Task: estimate the HSE06 result for ordered HfSe₁.₅S₀.₅ [P3̄m1].
Answer: theoretical E_gap 1.23 eV
In the lab, HfSe1.5S0.5 (alloy, P-3m1) shows a band gap of 1.35 eV (300 K, optical absorption edge).

Task: estimate the HSE06 result for magnesium vanadium fluoride (MgVF₅) [C2/c].
Answer: theoretical E_gap 3.72 eV

Task: estimate the r2SCAN result for Sr₂Rh₂ZnIn intermetallic [Ibam].
Answer: theoretical E_gap 0.00 eV

Q: What does r2SCAN give for Zr6MoIn5 [P2/m]?
A: The theoretical E_gap is 0.00 eV.

Q: What does HSE06 give for K₂SnSb₂Se₆ [P3̄]?
A: The theoretical E_gap is 1.23 eV.

Q: What does HSE06 give for RbNbOI4 [C2]?
A: The theoretical E_gap is 1.58 eV.

Task: estimate the HSE06 result for sodium manganese neptunium nitride (Na₃MnNp₂N₆) [C2/m].
Answer: theoretical E_gap 1.94 eV

Q: What does r2SCAN give for CrCo2Ni5 [Pbam]?
A: The theoretical E_gap is 0.00 eV.